Calculated properties

InGeTe3 (space group P-31m)
functional: optB86b-vdW
ΔEf: -0.2 eV atom⁻¹

ZnSe
functional: r²SCAN+rVV10
ΔEf: -0.8 eV atom⁻¹
expt.: formation enthalpy = -170 kJ/mol, or -0.881 eV per atom (give or take 0.022, at room temperature, by oxide-melt solution calorimetry)

monoclinic AgCd₂InS₄ (space group Cm)
functional: r2SCAN
ΔEf: -0.7 eV atom⁻¹

rhombohedral KZr₂Te₄ (space group R3̄m)
functional: r²SCAN+rVV10
ΔEf: -1.1 eV atom⁻¹

tetragonal MgTi₄Co₅ (space group P4/mmm)
functional: r²SCAN+rVV10
ΔEf: -0.3 eV atom⁻¹

monoclinic ZnCo₇B₁₆O₃₂ (space group C2)
functional: r²SCAN+U
ΔEf: -2.3 eV atom⁻¹

hexagonal Fe₃Ni₁₃ (space group P6̄m2)
functional: r2SCAN
ΔEf: -0.1 eV atom⁻¹

monoclinic Cd₂Zn₂TeSe₃ (space group C2)
functional: HSE06
ΔEf: -0.7 eV atom⁻¹

orthorhombic Pd₄Sn (space group Cmmm)
functional: r2SCAN
ΔEf: -0.3 eV atom⁻¹

rhombohedral SiTe (space group R3m)
functional: optB86b-vdW
ΔEf: 0.2 eV atom⁻¹

orthorhombic Ti₃O (space group Cmmm), no spin
functional: r2SCAN
ΔEf: -1.5 eV atom⁻¹

rhombohedral Ag₃AsSe₃ (space group R3c)
functional: r2SCAN
ΔEf: -0.1 eV atom⁻¹
expt.: formation enthalpy = -101.8 kJ/mol (powder, 298 K, EMF with solid electrolyte)

monoclinic Hf₃Zr₂Si₄ (space group P2₁/c)
functional: r2SCAN
ΔEf: -0.9 eV atom⁻¹

Ca3Ga3N5 (space group P-1)
functional: r2SCAN
ΔEf: -0.8 eV atom⁻¹

HgTe (space group F-43m)
functional: r²SCANh
ΔEf: -0.2 eV atom⁻¹
expt.: formation enthalpy = -7.6 kcal/mol (298 K)

trigonal Sr₂₄Hf₅SbO₃₆ (space group P3̄)
functional: r²SCAN0
ΔEf: -3.1 eV atom⁻¹

monoclinic TmBi₃Nb₁₂O₃₆ (space group Cm), no spin
functional: r²SCANh
ΔEf: -2.7 eV atom⁻¹

Zr2CoCuSn2 (space group P3m1)
functional: r2SCAN
ΔEf: -0.5 eV atom⁻¹

CuAl15Sn8O32 (space group P1)
functional: r2SCAN
ΔEf: -2.5 eV atom⁻¹

Ta2CrRe (space group Fm-3m)
functional: r2SCAN
ΔEf: -0.2 eV atom⁻¹

tetragonal PrCu₂Si₂ (space group I4/mmm)
functional: r2SCAN
ΔEf: -0.6 eV atom⁻¹

CuPt7N16 (space group R-3)
functional: r2SCAN
ΔEf: 0.4 eV atom⁻¹

rhombohedral Ni₇Cu₃ (space group R3̄m)
functional: PBEsol
ΔEf: 0.0 eV atom⁻¹

tetragonal AcZnGa₃ (space group I4mm)
functional: r²SCAN+rVV10
ΔEf: -0.6 eV atom⁻¹

hexagonal Hf₃₆PdSi₁₇C₁₈ (space group P6̄m2), no spin
functional: r2SCAN
ΔEf: -0.8 eV atom⁻¹

AgIrTe4 (space group P2/m)
functional: r2SCAN
ΔEf: -0.2 eV atom⁻¹

cubic Pd₁₆N (space group Im3̄m), no spin
functional: r2SCAN
ΔEf: 0.1 eV atom⁻¹

tetragonal Mn₄Cu₂Ga₂N (space group P4/mmm)
functional: r2SCAN
ΔEf: -0.3 eV atom⁻¹

rhombohedral La₂SF₄ (space group R3̄m)
functional: HSE06
ΔEf: -3.9 eV atom⁻¹

trigonal LuSc₂N₃ (space group P3̄m1)
functional: r2SCAN
ΔEf: -2.1 eV atom⁻¹

tetragonal Ba₃Nb₄O₁₂ (space group P4/mmm)
functional: r2SCAN
ΔEf: -3.1 eV atom⁻¹

orthorhombic Cd₅Se₄S (space group Imm2)
functional: r²SCAN+rVV10
ΔEf: -0.7 eV atom⁻¹